Simulation summary

## AgCu₂PS₄ [#31], under biaxial strain of -1.6% in the (001) plane
GLLB-SC results
theoretical lowest direct band-gap energy E_dir: 2.723 eV

## ordered Zr₃Se₀.₅S₁.₅ [#38]
HSE06+D3(BJ) results
formation enthalpy: -1.50 eV/atom

## P₂SSe₂ [#12]
HSE06+D3(BJ) results
atomic volume: 20.1 Å³ per atom

## Ti₂Co₂Ag [#71]
r2SCAN+rVV10 results
formation enthalpy: -0.03 eV/atom

## TaAuCu [P-6m2]
r²SCAN results
formation enthalpy: -0.03 eV/atom

## cubic antiperovskite Ca₃AuN
HSE results
frequency of the lowest Γ-point optical mode (negative values denote imaginary frequencies): 71.42 cm^-1

## Zr2WIn [P4/mmm]
HSE results
Debye temperature derived from elastic moduli: 283.5 K

## TaNb₂Se₆H₃ [#8]
r2SCAN+D3(BJ) results
formation enthalpy: -0.87 eV/atom

## Cd4ZnSe2Te3 [R3m]
EV93 results
electron effective mass: 0.12 mₑ

## KAuO₂ (potassium aurate) [#12]
PBEsol+D3(BJ) results
electron effective mass: 0.86 mₑ

## ordered Cd₀.₇₅Hg₀.₂₅Se₀.₅Te₀.₅ [#156]
PET-OMat-S (machine-learned potential) results
atomic volume: 33.2 Å³ per atom

## HfGeO₄ (hafnium germanate) [#65], at p = 5 GPa
HSE results
theoretical lowest direct band-gap energy E_dir: 3.499 eV

## Sr2CdBi2 [Cmc21]
WC results
atomic volume: 33.7 Å³ per atom

## Be₃Hg₂ZnS₆ [#156]
HSE results
atomic volume: 18.7 Å³ per atom

## MgCN₂ (magnesium cyanamide) [#62], at p = 3 GPa
r²SCAN results
unit cell dimension a: 10.69 Å
unit-cell parameter b: 3.215 Å
c lattice constant: 4.741 Å
crystallographic density Dx: 2.622 g/cm³
average nearest-neighbor distance: 1.456 Å
distance from nitrogen to the closest atom in its first coordination shell: 1.221 Å

## MnPb₂ [#140]
PET-OMat-S (machine-learned potential) results
remark: not the ground state
formation enthalpy: 0.21 eV/atom

## ZnAlAsO [Pca21]
PBEsol+D3 results
remark: doubtful: it includes the strain energy of another functional's geometry
formation enthalpy: -1.00 eV/atom

## ordered Hf₀.₅Zr₀.₅W₂ [#216]
r²SCAN results
ρ(300 K): 11.2 μΩ·cm

## SrBi₂O₄ [#12], under biaxial strain of +0.75% in the (100) plane
r2SCAN+D3(BJ) results
unit cell dimension a: 19.21 Å
unit-cell parameter b: 4.361 Å
c lattice constant: 6.076 Å
crystallographic density Dx: 7.453 g/cm³
average nearest-neighbor distance: 2.124 Å
distance from bismuth to the closest atom in its first coordination shell: 2.008 Å
experimental value: SrBi2O4 (C2/m): a = 19.301, b = 4.356, c = 6.105 Å (X-ray powder diffraction, on the paper's own axes); unstrained SrBi2O4 (C2/m): density 7.392 g/cm³ (from XRD lattice parameters)

## half-Heusler ZrPtSn, uniaxial strain ∥ [001]: +3%, transverse dimensions constant
PET-OMAD-S (machine-learned potential) results
frequency of the lowest Γ-point optical mode (negative values denote imaginary frequencies): 153.5 cm^-1

## K₂TeBr₄I₂ [#12]
DFT-LDA results
theoretical band gap Eg: 1.71 eV

## CaReF₆ [#148], under biaxial strain of -1% in the (11-20) plane
GGA-PBEsol results
magnetic moment per atom: 0.38 μ_B/atom

## ZrAuZnSn [#47]
HSEsol+SOC results
theoretical band gap Eg: 0.00 eV

## HgCu₂SiS₂Se₂ [#42]
GGA-PBEsol results
Debye temperature derived from elastic moduli: 260.7 K